Within rev-vdW-DF2, solid Zr(C7H13N2)2(NMe2)2 (C7H13N2 has SMILES CN=C(C)C=C(C)[N-]C) (molecular crystal, SG P21/c, 4 f.u./primitive cell) (remark: this method missed its lab check on differences between like compounds; this functional's sublimation energies depend on the pseudopotentials) is found to have an E_sub (no ZPE or thermal corrections) of 136.8 kJ mol⁻¹, a Δ_subH at 298 K (approximated by static Δ_subE − 2RT) of 131.9 kJ mol⁻¹, an energy cost of breaking up the lattice into free molecules without geometry relaxation of 141.9 kJ mol⁻¹ and a molecular relaxation energy (gas-phase minimum minus isolated molecule at its crystal geometry) of -5.1 kJ mol⁻¹.
cleavage of adsorbed SiO into coadsorbed O and Si on an Mo(110) surface with a preexisting Si coverage of 16.9 nm⁻² (periodic surface cell of 1.12 square nanometres) was studied in r2SCAN+rVV10//rev-vdW-DF2 (remark: not checked against measurements; the surface itself rearranges; the layer rearranges into a higher form than its reference, and a lower one may exist), where its reaction energy for separately adsorbed reactants and products equals -0.13 eV.
SrPtSi (P213, no. 198) was studied in r²SCAN, where its length of lattice vector a equals 6.510 Å. In the lab, SrPtSi (P213) shows a = 6.485 Å.
A C atom (bonded to H and 2 C, and to Ir of the surface) of intact adsorbed acetylacetone (enol) on Ir(111), with a quarter layer of O in fcc hollows (2×2) (coverage 0.98 per nm²) was studied in RPBE ΔSCF on r2SCAN+rVV10 geometries (remark: not checked against measurements; a bond of the surface opens), where its core-level C 1s binding-energy shift (relative to C bonded to H and 2 C in gaseous Hacac, after adding the adsorbate-free surface's work function) equals -1.13 eV.
an intermediate of the gas-phase ligand exchange ScCl3 + AlI3 → ScCl2I + AlClI2 (singlet, with both the old and the new bonds) was studied in ωB97X-D3(BJ), where its molar entropy at 298 K and 1 bar referenced to the isolated reactants equals -159.5 J/(mol K) and its overall charge on the first reactant's atoms by Hirshfeld (stockholder) partitioning equals -0.05 e.
the aqueous conversion of [VO2(C3H2O4)(H2O)]⁻ (distorted trigonal bipyramidal, singlet, ligand bound by 2 carboxyl O) to [VO2(C3H2O4)(H2O)2]⁻ (octahedral, singlet, ligand bound by 2 carboxyl O) (balanced by liquid water; ligand, in any protonation state: malonate) was studied in r2SCAN-D4/SMD//B3LYP-D4 with no outer waters (remark: not checked against measurements), where its ΔG° at 25 °C equals 16.3 kJ mol⁻¹.
a lone W adatom on the Si-alloyed Ru(0001) surface, with Si in 25% of top-layer sites was studied in transition-state theory on r2SCAN+rVV10 with PBEsol's prefactor (remark: not checked against measurements; the slab's magnetism may be an artefact; the added element's arrangement is assumed), where its hopping rate per path in the easiest direction at 25 °C equals 45 s⁻¹, its hopping rate per path in the easiest direction at 100 °C equals 6400 s⁻¹, its hopping rate per path in the easiest direction at 250 °C equals 1.8e+06 s⁻¹ and its hopping rate per path in the easiest direction at 400 °C equals 4.3e+07 s⁻¹.
Within HSE06 on r2SCAN geometries, an O atom (bonded to 2 In and 1 Ga; 2.54 Å from the defect) at interstitial H (charge -1; as H on metal; nearest metals Ga at 1.7 Å, In at 1.9 Å, In at 3.0 Å, Ga at 3.0 Å and In at 3.2 Å) in amorphous In-Ga-Zn oxide (In:Ga:Zn = 2:1:2) (remark: such values missed their lab check; a learned potential made the glass; usually not the lowest form at this charge) is found to have a ¹⁷O NMR quadrupolar coupling parameter C_Q of 3.99 MHz.
anatase TiO2 (110) (bulk I41/amd, free-standing slab, 8 cation layers) (clean slab) was studied in r2SCAN+rVV10 (remark: not checked against measurements), where its avg. cation Bader charge, cation layer no. 1 from surface, avg. of both faces equals 2.21 e, its avg. cation Bader charge, cation layer no. 2 from surface, avg. of both faces equals 2.28 e, its avg. cation Bader charge, cation layer no. 3 from surface, avg. of both faces equals 2.35 e and its avg. cation Bader charge, cation layer no. 4 from surface, avg. of both faces equals 2.34 e.
Within HSE06 on r2SCAN geometries, a Ga atom (neighbours O at 1.81, 1.84, 1.85 and 1.89 Å; nearest metal Ga at 3.08 Å; 4.64 Å from the defect) at an O vacancy (charge +1; the missing O was bonded to 3 Ga; nearest metals Ga at 2.0 Å, Ga at 2.0 Å, Ga at 2.4 Å, In at 3.4 Å and Ga at 3.7 Å) in amorphous indium-gallium oxide (1:1 In:Ga) (remark: a learned potential made the glass; it may ionize in a larger cell; this form is never the stable one in HSE06) is found to have an atomic s spin population ρs in the PAW sphere of 0.006 electrons, a p-orbital spin population in the atom's PAW sphere of 0.005 electrons and an on-site d spin population (PAW sphere) of 0.001 electrons.
Within r²SCAN, an In atom (bonded to 5 O and 1 H; to 5 O without the defect; 1.92 Å from the defect) at interstitial H (charge -1; as H on metal; nearest metals In at 1.9 Å, In at 1.9 Å, In at 3.0 Å, In at 3.1 Å and In at 3.4 Å) in amorphous indium-zinc oxide (2:1 In:Zn) (remark: not checked against measurements; a learned potential made the glass; the structure isn't a minimum in HSE06; usually not the lowest form at this charge; without the cell's charged background, about 0.2 eV higher per unit of positive charge; with the core hole its sign may differ) is found to have an In 1s XPS binding energy shift (initial-state approximation) referenced to the mean of all In sites in the defect-free film of -0.52 eV and an initial-state contribution to the In 1s binding energy shift, referenced to the same atom with no defect present of -0.25 eV.
Within RPBE ΔSCF on r2SCAN+rVV10 geometries, a surface W atom (bonded to 10 W, and to Ga of the adsorbate; level with the adsorbate-free surface's top heavy atom; one of 3 alike) beside reacted GaMe3 (split into CH3Ga (on W) and 2 × CH3 (on W)) on bare W(110) (coverage 0.88 per nm²) (remark: its lab check passed, but had no case like this; other products may be lower) is found to have a W 4f7/2 core-level binding energy relative to EF (calibrated against one experimental peak) of 31.02 eV and a ΔEB(W 4f7/2) relative to the substrate line of -0.37 eV.
Within transition-state theory on r2SCAN+rVV10, the reaction OH* + ethanedithiol → C2H5S2* + H2O (ethanedithiol = 1,2-ethanedithiol) on methylated amorphous SiO2 as a model for SiOCH, with 2.8 Si–CH3 nm⁻² and 1.4 OH nm⁻² (1.45 nm² surface unit cell, gas-phase pressure of 10 Pa) (remark: this method missed its lab check on sticking probabilities; a lower path may exist; one patch of a glass that a learned potential made; the slab may have a lower form; with estimated vibrations) is found to have an Arrhenius activation energy of the surface reaction starting from the adsorbed state at 250 °C of 1.69 eV, a log10 of the prefactor of the reaction from the adsorbed state in s⁻¹ at 250 °C of 11.8, a common logarithm of the forward reaction rate coefficient (per second, from the adsorbed state) at 250 °C of -4.4, a log10 kr (reverse reaction, kr in s⁻¹) at 250 °C of 3.9 and a log10 γ (γ = reaction probability per collision) at 250 °C of -14.2.
An O atom (neighbours Ga at 1.83 Å (which has 4 O), Ga at 1.86 Å (5 O), In at 2.13 Å (5 O)) in amorphous 1:2:1 indium-gallium-zinc oxide (quenched structure 3, no defects) was studied in HSE06 ΔSCF on r2SCAN geometries (remark: not checked against measurements; a learned potential made the glass), where its ΔBE(O 1s) relative to the O mean in the defect-free film equals 0.48 eV.
Within LDA, rutile TiO2 ((100) film strained 50% of the way to the lattice of IrO2, space group P42nm, the ideal rutile cell's axes) (remark: the same calculation in PBEsol on the r2SCAN+rVV10 structure missed its lab check; functionals give different space groups) is found to have an ε∞,aa of 7.61, an ε∞ (E ∥ b) of 7.59 and a high-frequency relative permittivity parallel to the c axis of 8.42.
Within transition-state theory on PBEsol with r2SCAN+rVV10's prefactor, a lone Zn adatom on a single pseudomorphic Zn layer supported on Cu(100) (remark: not checked against measurements; the added element's arrangement is assumed) is found to have a hopping rate per path in the easiest direction at 25 °C of 3.3e+08 s⁻¹, a hopping rate per path in the easiest direction at 100 °C of 2.2e+09 s⁻¹, a hopping rate per path in the easiest direction at 250 °C of 1.9e+10 s⁻¹ and a hopping rate per path in the easiest direction at 400 °C of 6.2e+10 s⁻¹.
An O atom (neighbours Ga at 1.82 Å (which has 4 O), In at 2.14 Å (5 O), In at 2.19 Å (5 O)) in amorphous In-Ga oxide (In:Ga = 3:1) (defect-free, quenched sample 3) was studied in r²SCAN (remark: not checked against measurements; a learned potential made the glass), where its O 1s XPS binding energy shift (initial-state approximation) referenced to the mean of all O sites in the defect-free film equals 0.11 eV.
the elementary step SiF2I* → SiF2* + I* on the Ni-terminated (100) surface of δ-Ni2Si (axes b < a < c) was studied in harmonic transition-state theory on r2SCAN+rVV10//rev-vdW-DF2 (remark: the same calculation in rev-vdW-DF2 missed its lab check on barriers; a bond is so stretched that an adsorbate may be little more than its pieces), where its log10(kf/s⁻¹) at 200 °C equals 10.0, its log10(kf/s⁻¹) at 300 °C equals 10.4 and its log10(kf/s⁻¹) at 400 °C equals 10.8.
The reaction MoF6 → MoF5* + F* at a full inhibitor layer of aniline (bound by aniline → C6H6N* + ½ H2; 4.5 per nm²), less one molecule per cell, on bare TiN(100) surface (1.78 nm² surface unit cell, gas-phase pressure of 10 Pa) was studied in transition-state theory on r2SCAN+rVV10 (remark: not checked against measurements; from a constrained structure, not a true saddle; the adsorbed precursor is ionized, so this holds only at about one per cell; the rate leaves out the wait in a deeper state, so may be far too fast; the top may be a constrained point on the way into the layer; with estimated vibrations), where its Arrhenius activation energy of the surface reaction starting from the adsorbed state at 400 °C equals 0.08 eV, its log10 of the prefactor of the reaction from the adsorbed state in s⁻¹ at 400 °C equals 12.2 and its common logarithm of the forward reaction rate coefficient (per second, from the adsorbed state) at 400 °C equals 11.6.
Within PBE0-D3(BJ)//ωB97X-D3(BJ), dissociative electron attachment to gas-phase BiBr3 yielding Br⁻ and BiBr2 (remark: not checked against measurements) is found to have a 0 K thermochemical limit for the reaction of -0.67 eV.
A Ga atom (neighbours O at 1.83, 1.84 and 1.85 Å; H at 1.61 Å; nearest metal Ga at 2.91 Å; 1.61 Å from the defect) at an O vacancy holding one H (charge +1; as H on metal; the missing O was bonded to 3 Ga; nearest metals Ga at 1.7 Å, Ga at 1.9 Å, Ga at 2.1 Å, Ga at 3.3 Å and Ga at 3.4 Å) in a-Ga2O3 was studied in HSE06 on r2SCAN geometries (remark: such values missed their lab check; a learned potential made the glass), where its ⁷¹Ga quadrupolar coupling constant C_Q equals 7.1 MHz and its asymmetry ηQ of the quadrupole coupling tensor equals 0.48.
The reaction Si-O + H2O → Si-OH + H-O of one molecule with one Si-O bond in CaMgSi2O6 (amorphous) (breaking one 1.7 Å bond, chosen for its low saddle-point energy, between an attacked Si with 5 O ligands and a leaving O linking 2 Si at an angle of 126°) was studied in r2SCAN+rVV10 (remark: a learned potential made the glass; other bonds change too), where its zero-point contribution to the precursor-state energy (referenced to the gas-phase molecule and pristine glass) equals 0.13 eV, its zero-point energy correction to the transition-state energy relative to the free gas and the empty glass equals 0.04 eV and its ZPE correction to the reaction energy (from the gas-phase molecule and pristine glass) equals 0.13 eV.
Within LAK with a full core hole on r2SCAN geometries, an O atom (neighbours Ga at 1.86 Å (which has 4 O), Ga at 1.88 Å (4 O), Ga at 1.88 Å (4 O)) in a-InGaZnO4 (cooling rate 3 K/ps) (quenched sample no. 3, free of defects, convolved with a 1 eV broadening function, energies calibrated on the observed peak of ZnO) (remark: such values missed their lab check; a learned potential made the glass) is found to have an oxygen K-edge XAS onset (0.25 Mb cross-section threshold) of 533.47 eV, an absorption-weighted mean photon energy ⟨E⟩ at the O K edge from 528 to 548 eV of 538.72 eV, an energy of the 1st of 2 peaks in the oxygen K-edge X-ray absorption spectrum of 535.4 eV and an energy position of oxygen K-edge XANES peak 2 of 2 of 537.5 eV.
MoSi2-type Au2Al (r²SCAN geometry) was studied in LAK (remark: the lattice has imaginary phonons at 295 K in one or more functionals), where its Sharvin conductance per unit area through the (001) plane equals 0.585 ×10¹⁵ S/m², its Sharvin conductance per unit area through the (100) plane equals 0.724 ×10¹⁵ S/m², its Sharvin conductance per unit area through the (110) plane equals 0.726 ×10¹⁵ S/m², its Sharvin conductance per unit area through the (101) plane equals 0.703 ×10¹⁵ S/m² and its Sharvin conductance per unit area through the (111) plane equals 0.717 ×10¹⁵ S/m².